formula & symmetry & expt. & method & mean atomic volume [A^3/atom] \\
\hline
Ge6Si3C & Cm & - & DFT-LDA & 19.1 \\
Ti$_{2}$PtNiSi$_{2}$ & No. 26 & - & DFT (PBE) & 14.1 \\
fcc scandium & - & volume 23.41 Å³/atom (diffraction) & MACE-MPA-0 (machine-learned potential) & 24.7 \\
GeSSe & No. 156 & - & r2SCAN+rVV10 & 21.4 \\
LaYAl4 & I-4m2 & - & PET-OMAD-S (machine-learned potential) & 20.7 \\
LiBi$_{2}$NbO$_{6}$ & No. 6 & - & SevenNet-0 (machine-learned potential) & 17.0 \\
MgZnCd$_{4}$Te$_{6}$ & No. 8 & - & PET-OMat-S (machine-learned potential) & 34.8 \\
NaMgAs & No. 129 & volume 23.26 Å³/atom (diffraction) & DFT (PBE) & 23.4 \\
MgGe$_{3}$O$_{4}$ & No. 11 & - & DFT (PBEsol) & 13.0 \\
4H-silver & - & volume 18.04 Å³/atom (diffraction) & DFT (PBEsol) & 16.7 \\
tungsten disulfide (WS$_{2}$) & No. 194 & volume 17.68 Å³/atom (diffraction) & PBE+D3(BJ) & 17.4 \\
4H-Ge & P63/mmc & Ge (Fd-3m): volume 22.63 Å³/atom (298 K, diffraction) & DFT (PBE) & 24.1 \\
NiSn & No. 62 & NiSn (P63/mmc): volume 18.18 Å³/atom (diffraction) & r2SCAN+rVV10 & 16.5 \\
Zr$_{2}$GaBi & No. 38 & - & PET-OMat-S (machine-learned potential) & 22.4 \\
cobalt (Co) & No. 227 & Co (Fm-3m): volume 11.13 Å³/atom (diffraction) & MEAM (force field) & 11.5 \\
WMoSSe3 & Pmn21 & - & PBE+D3(BJ) & 19.2 \\
Pt$_{4}$Pd & No. 12 & - & EAM (force field) & 14.9 \\
FePt$_{4}$Co$_{3}$ & No. 115 & - & SevenNet-l3i5 (machine-learned potential) & 13.3 \\
Y$_{2}$GeSiO$_{7}$ & No. 8 & - & SevenNet-0 (machine-learned potential) & 14.0 \\
Cd$_{5}$S$_{3}$Se$_{2}$ & No. 8 & - & Stillinger-Weber (force field) & 25.9 \\
HfTaO$_{4}$ & No. 166 & - & DFT (PBE) & 10.7 \\
fcc palladium & - & volume 14.71 Å³/atom (diffraction) & DFT (PBEsol) & 14.5 \\
NaLiH2 & P4/mmm & - & PW91 & 11.5 \\
D0a NbNi$_{3}$ & - & volume 12.32 Å³/atom (diffraction) & PET-MAD-S 1.6 (machine-learned potential) & 12.1 \\
CaPd$_{2}$As$_{2}$ & No. 139 & - & PET-OMat-S (machine-learned potential) & 19.5 \\
zirconium nitride (ZrN) & No. 194 & ZrN (Fm-3m): volume 11.99 Å³/atom (diffraction) & DFT (PBEsol) & 12.3 \\
NaAgTiWO$_{6}$ & No. 146 & - & MS2 & 11.4 \\
SnGeS$_{4}$ & No. 82 & - & DFT (PBEsol) & 25.4 \\
Janus SnSSe & No. 156 & - & PBE+D3(BJ) & 23.9 \\
α-NaS & P-62m & NaS (R-3m): volume 26.23 Å³/atom (diffraction) & DFT (r2SCAN) & 22.3 \\
MgCd$_{3}$Cu$_{8}$ & No. 115 & - & DFT (r2SCAN) & 14.3 \\
ZrGeSi4N8 & Pm & - & PET-OMAD-S (machine-learned potential) & 11.9 \\